Simulation summary

When Ba2BiTaO6 (R-3) is measured, the band gap is 3.2 eV (film, 40 nm, optical absorption). HSE06 hybrid DFT gives Ba$_{2}$BiTaO$_{6}$ (space group C2/m, monoclinic) (+3% biaxial strain in the (100) plane) a calculated band gap of 3.5 eV.
DFT-LDA predicts that BaSr$_{3}$Mg$_{2}$Sb$_{4}$ (space group Cm, monoclinic) has a calculated band gap of 0.9 eV.
Experimentally, unstrained TiIrGe (Pnma) has a band gap of 0 eV (a metal, no gap). HSE06 hybrid DFT predicts that TiIrGe (space group P-6m2, hexagonal) (+1.5% uniaxial strain along [0001], other dimensions held) has a calculated band gap of 0.0 eV.
r2SCAN meta-GGA predicts that Mg2Zn2SSe3 (space group R3m) has a calculated band gap of 2.2 eV.
As measured, unstrained GaAs (sphalerite, F-43m) has a band gap of 1.43 eV (at Γ). r2SCAN meta-GGA gives GaAs (space group P4$_{2}$/mnm, tetragonal) (+2.4% biaxial strain in the (001) plane) a calculated band gap of 0.7 eV.
r2SCAN meta-GGA predicts that Sr$_{2}$ZnCd$_{3}$Pb$_{2}$Si$_{2}$ (space group C2, monoclinic) has a calculated band gap of 0.0 eV.
r2SCAN meta-GGA gives NaAgS (space group F-43m, cubic) a calculated band gap of 0.7 eV.
HSE06 hybrid DFT predicts that TiGaSb (space group P4/nmm, tetragonal) has a calculated band gap of 0.0 eV.
Experiment gives unstrained ScCuO2 (3-layer polytype, R-3m) an optical gap of 3.88 eV (powder, UV-vis absorption spectra). HSE06 hybrid DFT predicts that delafossite ScCuO$_{2}$ (space group R-3m, rhombohedral) (-3.6% uniaxial strain along [0001]) has a calculated band gap of 3.6 eV.
HSE06 hybrid DFT predicts that Ga7P3As2Sb2 (space group R3m) (+2.4% shear strain between [11-20] and [0001]) has a calculated band gap of 0.3 eV.
HSE06 hybrid DFT predicts that Li$_{3}$PS$_{4}$ (space group I-42m, tetragonal) has a calculated band gap of 4.0 eV.
HSE06 hybrid DFT gives Zn2HfSiO6 (space group R3) a calculated band gap of 5.4 eV.
HSE06 hybrid DFT predicts that GeSiCSn (space group Cc, monoclinic) (at 5 GPa) has a calculated band gap of 0.4 eV.
In experiments on unstrained LaPO4 (P21/c), the band gap is 8.7 eV. DD-RSH-CAM gives LaPO$_{4}$ (space group I4$_{1}$/a, tetragonal) (on the lattice of LaAsO4) a calculated band gap of 8.4 eV.
BEEF-vdW predicts that CaMgAu$_{2}$Si (space group I-4m2, tetragonal) has a calculated band gap of 0.0 eV.
In the lab, unstrained K2ThCu2S4 (C2/m) shows an optical gap of 2.17 eV (at an unstated temperature, by optical spectroscopy). CAM-B3LYP+SOC predicts that K2ThCu2S4 (space group C2/m) (+1.5% biaxial strain in the (100) plane) has a calculated band gap of 4.9 eV.
HISS gives Mn$_{2}$InGa$_{2}$ (space group Cmmm, orthorhombic) (remark: not the ground state; doubtful: it relaxed to a cell whose proportions differ from the given one's by over 8%) a calculated band gap of 0.0 eV.
Measurements on CaTe (Fm-3m) find an optical gap of 4.1 eV. r2SCAN meta-GGA gives CaTe (space group P6$_{3}$/mmc, hexagonal) a calculated band gap of 2.1 eV.
Experiment gives unstrained Ta (Im-3m) a band gap of 0 eV (a metal, no gap). r2SCAN meta-GGA gives bcc Ta (+2.25% shear strain between [110] and [001]) a calculated band gap of 0.0 eV.
HSE06 hybrid DFT gives CsAgAu$_{2}$Se$_{2}$ (space group C2/m, monoclinic) a calculated band gap of 2.3 eV.
r2SCAN meta-GGA predicts that RbO$_{2}$Cl (space group Cmcm, orthorhombic) (+3.6% shear strain between [001] and [100]) has a calculated band gap of 2.9 eV.
TASK gives BeMgCd$_{2}$Te$_{4}$ (space group P-42m, tetragonal) (+1.6% biaxial strain in the (001) plane, other dimensions held) a calculated band gap of 2.7 eV.
DD-RSH-CAM predicts that ScGa$_{2}$N$_{3}$ (space group Imm2, orthorhombic) (on the lattice of ScIn2N3) has a calculated band gap of 2.5 eV.
GW (G0W0 from r2SCAN) predicts that Ca$_{3}$NP (space group P6$_{3}$/mmc, hexagonal) has a calculated band gap of 1.4 eV.
HSE06 hybrid DFT gives La$_{3}$LuN$_{2}$Se$_{2}$F$_{2}$ (space group Cm, monoclinic) a calculated band gap of 2.7 eV.
r2SCAN meta-GGA predicts that Ta3VC4 (space group Pm-3m) has a calculated band gap of 0.0 eV.
HSE06 hybrid DFT gives PdAgN$_{2}$ (space group R-3m, rhombohedral) (on the lattice of PdAgO2) a calculated band gap of 0.0 eV.
MVS predicts that CaTlSbBr$_{2}$Cl$_{4}$ (space group C2, monoclinic) has a calculated band gap of 3.4 eV.
As measured, unstrained MoP (P-6m2) has a band gap of 0 eV (a metal, no gap). DFT-LDA gives MoP (space group P-6m2) (+2.4% uniaxial strain along [1-100]) a calculated band gap of 0.0 eV.
r2SCAN meta-GGA gives Pb$_{3}$SnSTe$_{3}$ (space group R3m, rhombohedral) (+2% uniaxial strain along [0001], other dimensions held) a calculated band gap of 0.8 eV.
HISS+SOC predicts that Cd$_{2}$Zr$_{3}$O$_{8}$ (space group C2/m, monoclinic) has a calculated band gap of 5.7 eV.
HSE12s predicts that TaWV$_{4}$ (space group Cmmm, orthorhombic) (remark: doubtful: it relaxed to a cell whose proportions differ from the given one's by over 8%) has a calculated band gap of 0.0 eV.